[HSE06+D3] Hf2SSe3 (P2/m), sheet, 2 layers: calculated bandgap = 1.27 eV [experiment: bulk Hf2SSe3 (alloy, P-3m1): band gap = 1.35 eV (300 K, optical absorption edge)]
[DFT (PBEsol)] (110) gallium orthovanadate surface (No. 63), 13.8 Å slab: calculated bandgap = 0.36 eV
[DFT (PBEsol)] Pd3V2S8, P_S defect (3-fold site) in a sheet, doped with 3.12% phosphorus (remark: doubtful): electron affinity χ = 5.59 eV
[DFT (r2SCAN)] Zr3Ti3V4Si6 (No. 38), neutral Vac_Si defect (next to 2 Si, 2 Ti, 4 V and 3 Zr), 32-atom simulation cell (remark: doubtful: the average over energy may be far from the value at the Fermi level itself, and can even change the other way): DOS within ~0.4 eV of EF = 0.671 states/eV per atom
[DFT (PBEsol)] Zr4CuAs (P4/mcc): calculated bandgap = 0.00 eV
[evGW0@r²SCAN] ilmenite-type lithium metaniobate (No. 148): calculated largest energy gap near the Fermi level = 6.316 eV, calculated occupied-unoccupied gap = 6.316 eV [experiment: LiNbO3 (R3c): band gap = 3.97 eV (optical absorption edge)]
[DFT (r2SCAN)] Cs2PuCl6 (P-3m1), S substituting for Cl, 1 in 18 (remark: doubtful: the cells may be in different spin or electronic states, so their differences needn't come from the stated change): substitution energy = 2.09 eV
[HSEsol] potassium cuprate(III) (No. 63), (100) facet, 4.5 Å slab: calculated minimum direct band gap = 3.459 eV